compound  symmetry  theory  remark  ΔEf [eV/atom]  expt.
Hf2TiO6  P-3m1  DFT-r2SCAN  -  -3.48  -
Sb2Se2Te  R-3m  r2SCAN+rVV10  -  -0.19  -
ordered InGa0.5Al0.5Se3  P-6m2, hexagonal  PBE+D3  doubtful: it includes the strain energy of another functional's geometry  -0.50  -
willemite-II Si3N4  I-43d  rev-vdW-DF2  doubtful: it includes the strain energy of another functional's geometry  -1.13  Si3N4 (P63): formation enthalpy -828 kJ/mol (powder, 298.15 K, fluorine combustion calorimetry)
Pb4S2SeTe  Pm  DFT (LDA)  -  -0.49  -
Al2NP  P3m1, trigonal  PET-OMat-S (machine-learned potential)  -  -0.71  -
AlB2N3  C2/m  DFT (LDA)  doubtful: it includes the strain energy of another functional's geometry  -1.14  -
CdMg3S4  P3m1  DFT-PBE  -  -1.24  -
Ca4Al6O12S  I-43m  SevenNet-l3i5+D3(BJ) (machine-learned potential)  -  -3.03  -
CaSnO3 (calcium metastannate)  Amm2, orthorhombic  DFT-r2SCAN  -  -2.41  -
PbHgS2  P-4m2  PET-OMat-S (machine-learned potential)  -  -0.22  -
SnGeSi  C2/m, monoclinic  PET-OMat-S (machine-learned potential)  -  0.08  -
Ga4PAs2Sb  Cm  PET-MAD-S 1.6+D3(BJ) (machine-learned potential)  -  -0.37  -
CoPtCu2  Cmmm  DFT-PBE  -  0.06  -
Mg2In2O5  P63/mmc  DFT-PBE  -  -1.98  -
Ta2WTiSi4  Pmm2, orthorhombic  DFT-PBE  -  -0.26  -